Simulation summary

Bi2AsSe (R-3m) by r2SCAN+rVV10 => volume 27 Å³ per atom
CaMg2Bi2 (P-3m1, No. 164) by r2SCAN+rVV10 => volume 30 Å³ per atom; vs measured: volume = 29.76 Å³/atom (diffraction)
KPt2S3 (P-3m1, No. 164) by r2SCAN+rVV10 => volume 23 Å³ per atom; vs measured: KPt2S3 (R-3m): volume = 22.63 Å³/atom (diffraction)
Zn4Ni5Te3O18 (C2/c, No. 15) by r2SCAN+U => volume 11 Å³ per atom
rock-salt sodium bromide (Fm-3m, No. 225) by r2SCAN+rVV10 => volume 26 Å³ per atom; vs measured: volume = 26.65 Å³/atom (305 K, diffraction)
Ti2GeN (P63/mmc, No. 194) by r2SCAN => volume 13 Å³ per atom
Y6C2N (C2/m, No. 12) by LDA => volume 21 Å³ per atom
RbCaVO4 (P21/m, No. 11) by r2SCAN => volume 17 Å³ per atom
HfGe (Pnma, No. 62) by r2SCAN => volume 18 Å³ per atom
MgInBr3 (Pnma, No. 62) by r2SCAN+rVV10 => volume 28 Å³ per atom; vs measured: volume = 28.69 Å³/atom (diffraction)
La6Rh3Ir (P21/m, No. 11) by r2SCAN+rVV10 => volume 28 Å³ per atom
N6SO2 (C2/c, No. 15) by r2SCAN+rVV10 => volume 14 Å³ per atom; vs measured: volume = 14.70 Å³/atom (150 K, diffraction)
KZnScTe3 (Cmcm, No. 63) by HSE06 => volume 32 Å³ per atom
Pb2B2O5 (P1, No. 1) by r2SCAN => volume 14 Å³ per atom
K5Br4Cl (I4/m, No. 87) by r2SCAN+rVV10 => volume 34 Å³ per atom
Ta6W5Rh (Immm) by r2SCAN+rVV10 => volume 17 Å³ per atom
three-layer Aurivillius La2Bi2Ti3O12 by r2SCAN => volume 13 Å³ per atom
Na2Cu5Si4O14 (P-1, No. 2) by r2SCAN+U => volume 12 Å³ per atom
Co4Ni (I4/m, No. 87) by r2SCAN => volume 11 Å³ per atom
strontium orthoplumbate (Pbam, No. 55) by r2SCAN => volume 16 Å³ per atom; vs measured: volume = 15.47 Å³/atom (diffraction)
CaCd15Be8O24 (P1, No. 1) by r2SCANh => volume 12 Å³ per atom
BaTl8 (I4/mmm, No. 139) by r2SCAN+rVV10 => volume 31 Å³ per atom
Zr4CuP (P4/mcc, No. 124) by r2SCAN => volume 19 Å³ per atom
Ce4Ni3Ga16 (P4/mmm, No. 123) by r2SCAN => volume 18 Å³ per atom
Hf3Zn3O (Fd-3m) by r2SCAN => volume 15 Å³ per atom
stannite CZSiS (I-42m, No. 121) by r2SCAN => volume 18 Å³ per atom; vs measured: Cu2ZnSiS4 (Pmn21): volume = 18.26 Å³/atom (296 K, diffraction)
Pd3PtSe4 (P42/m, No. 84) by r2SCAN => volume 20 Å³ per atom
Pd5Te2 (C2/m, No. 12) by r2SCAN => volume 18 Å³ per atom
Fe11Ga13O32 (P-1, No. 2) by r2SCAN+U => volume 10 Å³ per atom
TiP-type zirconium monoarsenide (P63/mmc, No. 194) by r2SCAN => volume 20 Å³ per atom; vs measured: volume = 20.16 Å³/atom (diffraction)
RhPt2 (Immm, No. 71), ISPIN = 1 by r2SCAN => volume 15 Å³ per atom
Sc17TiB36 (R-3m, No. 166) by r2SCAN => volume 10 Å³ per atom